DFT results

We ran DFT-HSE06 on BiF6Tl [Fm-3m, no. 225] and found that its mean atomic volume is 27.4 Å³/atom.
When FeMnSe2 [Ibam, no. 72] is calculated with DFT-r2SCAN, the mean atomic volume is 23.8 Å³/atom.
We ran DFT-r2SCAN on MnNa2P2Rh [P4/nmm, no. 129] and found that its mean atomic volume is 18.1 Å³/atom.
When CdEuPt [Pnma, no. 62] is calculated with DFT-r2SCAN, the mean atomic volume is 23.1 Å³/atom.
When Br3CsNb [P63/mmc, no. 194] is calculated with DFT-HSE06, the mean atomic volume is 33.4 Å³/atom.
Measurements on CN2Pb (Pna21) find a volume of 15.75 Å³/atom (diffraction). We ran r2SCAN+rVV10 on CN2Pb [R3, no. 146] and found that its mean atomic volume is 14.5 Å³/atom.
In experiments on CsTa3O6(SeO3)2 (P-3m1), the volume is 15.47 Å³/atom (293 K, diffraction). When CsTa3O6(SeO3)2 [P-3m1] is calculated with DFT-r2SCAN, the mean atomic volume is 15.8 Å³/atom.
Experiment gives OsSb2 (Pnnm) a volume of 21.24 Å³/atom (298 K, diffraction). We ran rev-vdW-DF2 on marcasite-type OsSb2 and found that its mean atomic volume is 21.8 Å³/atom.